DFT results

Formula; Symmetry; System; Theory; Remark; Calculated band gap [eV]; expt.
trigonal Ge₅Si₇; P3m1, #156; -1.5% biaxial strain in the (10-10) plane; HSE06; doubtful: the result may owe much to the strain of another method's geometry; 0.50; -
Sr3SnZr2O9; Cmmm; at 12 GPa; r²SCAN; -; 4.59; -
tetragonal ordered Rb₀.₅K₀.₅MgF₃; P4/mmm, #123; -; PBEsol; -; 7.14; -
orthorhombic RuPtCu₂Al₈; C222, #21; -; r²SCAN; -; 0.00; -
hexagonal CaSi₂; P6/mmm, #191; on the lattice of BaSi2; WC; -; 0.00; unstrained CaSi2 (3-layer polytype, R-3m): band gap = 0 eV (metallic, no gap)
monoclinic B₄N₃Sb; Cm, #8; -; GFN1-xTB (tight binding); -; 0.00; -
beta-GaSe; -; -2.25% biaxial strain in the (0001) plane; r²SCAN0; -; 2.90; unstrained GaSe (P63/mmc): band gap = 2.0 eV
orthorhombic ordered InP₀.₇₅As₀.₂₅; Amm2, #38; -; r²SCAN; -; 0.74; -
orthorhombic HGaO₂; Pmn2₁, #31; on the lattice of HInO2; B3LYP; -; 3.38; HGaO2 (α, orthorhombic, Pnma): optical gap = 5.27 eV (direct allowed, sol-gel film on quartz annealed at 300 C, UV-VIS absorption)
monoclinic SnSi₂O₆; C2, #5; -; PBE0@PBE; -; 6.00; -
GeSi2N4; Imma; +2.25% shear strain between [010] and [001]; GFN1-xTB (tight binding); -; 1.27; -
tetragonal ordered GaP₀.₅Sb₀.₅; P4̄m2, #115; -; r²SCAN; -; 0.55; -
rock salt CsCl; -; at 4 GPa; GW (G0W0 from PBE); -; 7.60; CsCl (CsCl type, Pm-3m) at ambient pressure: band gap = 8.3 eV (mostly low-temperature values)
FeSiAs; F-43m; -; WC; -; 0.00; -
MgCdS2; P3m1; -2% uniaxial strain along [11-20]; PBE0@PBE; -; 3.63; -
monoclinic SnPbGe₂Si₁₆; Pm, #6; +3% biaxial strain in the (001) plane; LDA; -; 0.00; -
rhombohedral SnHfO₃; R3̄, #148; -; HSE06; -; 3.02; -
HfNb3O8; Immm; -; rSCAN; -; 0.00; -
trigonal MnFeNi; P3m1, #156; -2.25% uniaxial strain along [0001]; PBEsol; -; 0.00; -
tetragonal NaCrN₂; I4̄2d, #122; -0.8% biaxial strain in the (001) plane; AM05; -; 0.00; -
orthorhombic Cs₂Au₂Zr₂PN₃; Fmm2, #42; -; HSE06@PBE; -; 1.24; -
hexagonal WSbF; P6̄m2, #187; -; rev-vdW-DF2; -; 0.00; -
tetragonal GaVS₂Se₂; P4̄m2, #115; -1.5% biaxial strain in the (001) plane; LDA; -; 0.00; -
rhombohedral ordered K₀.₅Na₀.₅O₄I; R3̄m, #166; -; mBJ; -; 4.98; -
tetradymite-type Sb2SeTe2; R-3m; -; r²SCAN+D4; -; 0.21; band gap = 0.34 eV (296 K, optical transmission)
hexagonal NaAuTe; P6₃/mmc, #194; -; PBE+D3(BJ); -; 0.00; -
trigonal ZrSi₇C₈; P3m1, #156; -; GFN1-xTB (tight binding); -; 0.60; -
hexagonal ordered AlSe₀.₅S₀.₅; P6̄m2, #187; -; LDA; -; 1.05; -
InGaSe2; I222; -1% uniaxial strain along [010]; PBEsol; -; 0.00; -
tetragonal WMoO₅; I4mm, #107; at 5 GPa; PBEsol; -; 0.00; -
NiAs-type TiAs; P6₃/mmc, #194; -0.8% biaxial strain in the (0001) plane; PBE; -; 0.00; -
Sc2TaNbO8; Immm; on the lattice of Lu2TaNbO8; PBE; -; 2.01; -